Computed values

revPBE predicts that Ti2AlN (space group P6_3/mmc) has an elastic stiffness c33 of 279 GPa, an elastic stiffness c44 of 122 GPa and an elastic stiffness c66 of 118 GPa.
HSEsol gives tungsten tetraboride (space group P6_3/mmc) an elastic stiffness c33 of 1075 GPa, an elastic stiffness c44 of 191 GPa and an elastic stiffness c66 of 239 GPa.
LAK gives C15 yttrium dialuminide an elastic stiffness c33 of 195 GPa, an elastic stiffness c44 of 63.5 GPa and an elastic stiffness c66 of 63.5 GPa.
HSEsol predicts that ruthenium has an elastic stiffness c33 of 799 GPa, an elastic stiffness c44 of 235 GPa and an elastic stiffness c66 of 242 GPa. In the lab, it shows a C33 of 624.2 GPa (hcp, single crystal, 298 K), a C44 of 180.6 GPa (hexagonal, single crystal, 298 K) and a C66 of 187.4 GPa (hexagonal, single crystal, 298 K).
r2SCAN+D3 predicts that antifluorite lithium oxide has an elastic stiffness c33 of 228 GPa, an elastic stiffness c44 of 69.9 GPa and an elastic stiffness c66 of 69.9 GPa. Experiment gives it a C44 of 59 GPa (300 K, inelastic neutron scattering).
r2SCAN+D3 predicts that 2H-MoSe2 (space group P63/mmc) has an elastic stiffness c33 of 52.2 GPa, an elastic stiffness c44 of 16.5 GPa and an elastic stiffness c66 of 70.3 GPa. Experiment gives it a C33 of 54.9 GPa (femtosecond pump-probe), a C44 of 18.8 GPa (single crystal, micro-Brillouin light scattering) and a C66 of 71 GPa (single crystal, micro-Brillouin light scattering).
rVV10 predicts that NaCl-type ytterbium monosulfide has an elastic stiffness c33 of 169 GPa, an elastic stiffness c44 of 37.6 GPa and an elastic stiffness c66 of 37.6 GPa.
MS2 gives rock-salt chromium nitride an elastic stiffness c33 of 632 GPa, an elastic stiffness c44 of 156 GPa and an elastic stiffness c66 of 156 GPa.
HSE06+D3 gives gadolinium aluminate perovskite an elastic stiffness c33 of 416 GPa, an elastic stiffness c44 of 156 GPa and an elastic stiffness c66 of 167 GPa.
BLYP gives scheelite-type CaMoO4 (space group I41/a) an elastic stiffness c33 of 104 GPa, an elastic stiffness c44 of 28.6 GPa and an elastic stiffness c66 of 34.1 GPa. As measured, it has a C33 of 126 GPa (single crystal, 293 K), a C44 of 36.9 GPa (single crystal, 293 K) and a C66 of 46.07 GPa (single crystal).
PBE0 gives rock-salt SnTe (space group Fm-3m) an elastic stiffness c33 of 126 GPa, an elastic stiffness c44 of 17.7 GPa and an elastic stiffness c66 of 17.7 GPa. Measurements on it find a C44 of 9.69 GPa (298 K).
LAK predicts that gamma-Ge3N4 (space group Fd-3m) has an elastic stiffness c33 of 392 GPa, an elastic stiffness c44 of 238 GPa and an elastic stiffness c66 of 238 GPa.
r2SCAN+rVV10 gives molybdenum an elastic stiffness c33 of 505 GPa, an elastic stiffness c44 of 109 GPa and an elastic stiffness c66 of 109 GPa. In the lab, Mo (Im-3m) shows a C44 of 110 GPa (single crystal, 293 K, ultrasonic).
r2SCAN+D3 gives nickel orthosilicate (space group Fd-3m) an elastic stiffness c33 of 387 GPa, an elastic stiffness c44 of 104 GPa and an elastic stiffness c66 of 104 GPa. In experiments on it, the C44 is 106 GPa (single crystal, 293 K, Brillouin spectroscopy).
HSEsol predicts that MnP-type cobalt monophosphide has an elastic stiffness c33 of 370 GPa, an elastic stiffness c44 of 123 GPa and an elastic stiffness c66 of 137 GPa.
MS2 predicts that rock-salt lithium hydride has an elastic stiffness c33 of 91.1 GPa, an elastic stiffness c44 of 53.1 GPa and an elastic stiffness c66 of 53.1 GPa. In the lab, it shows a C44 of 46.04 GPa (single crystal, 298 K, natural Li isotopes, adiabatic).
GGA-PBE gives α-tantalum an elastic stiffness c33 of 265 GPa, an elastic stiffness c44 of 75.5 GPa and an elastic stiffness c66 of 75.5 GPa. In experiments on it, the C44 is 82 GPa (bcc, 300 K, adiabatic).
revTPSS predicts that beryllium silicate (space group R-3) has an elastic stiffness c33 of 378 GPa, an elastic stiffness c44 of 82.7 GPa and an elastic stiffness c66 of 90.4 GPa. In the lab, it shows a C33 of 391 GPa (phenacite, single crystal, 298 K) and a C44 of 91.4 GPa (phenacite, single crystal, 298 K).
rev-vdW-DF2 predicts that cesium tetrachloromercurate (space group Pnma) has an elastic stiffness c33 of 13.9 GPa, an elastic stiffness c44 of 1.0 GPa and an elastic stiffness c66 of 2.5 GPa.
RPBE predicts that orthorhombic tin selenide (space group Pnma) has an elastic stiffness c33 of 13.8 GPa, an elastic stiffness c44 of 17.8 GPa and an elastic stiffness c66 of 5.4 GPa.
r²SCAN gives alpha-alumina an elastic stiffness c33 of 504 GPa, an elastic stiffness c44 of 150 GPa and an elastic stiffness c66 of 168 GPa. As measured, it has a C33 of 502 GPa (sapphire, single crystal), a C44 of 147.39 GPa (trigonal, single crystal, 300 K) and a C66 of 167 GPa (trigonal, single crystal).
RPBE gives C54 titanium disilicide an elastic stiffness c33 of 382 GPa, an elastic stiffness c44 of 69.3 GPa and an elastic stiffness c66 of 108 GPa.
r²SCAN gives skutterudite CeFe4P12 an elastic stiffness c33 of 375 GPa, an elastic stiffness c44 of 140 GPa and an elastic stiffness c66 of 140 GPa.
r2SCAN+D3 predicts that dolomite calcium magnesium carbonate has an elastic stiffness c33 of 119 GPa, an elastic stiffness c44 of 43.8 GPa and an elastic stiffness c66 of 72.1 GPa. Experimentally, it has a C33 of 113 GPa (dolomite, 298 K) and a C44 of 39.8 GPa (dolomite).